DFT results

We ran OFR2 on the gold tin antimonide AuSn₂Sb₃ (#8) (Imm2-type ordering) and found that its N(E) within ~0.4 eV of E_F is 0.203 states/eV per atom. We ran HSEsol on Ag₂CdGeS₃Se (#8) and found that its computed E_gap is 1.36 eV. When the iron selenide Fe₃Se₄ (#12) (uniaxial [100] strain of -3%) is calculated with PBEsol, the average volume per atom is 14.9 Å^3/atom. Experiment gives unstrained Fe3Se4 (C2/m) a volume of 17.70 Å³/atom (diffraction). We ran rVV10 on C6H8N10O10 (P-1) (at 1.5 GPa) and found that its electron effective mass m* is 3.74 m0.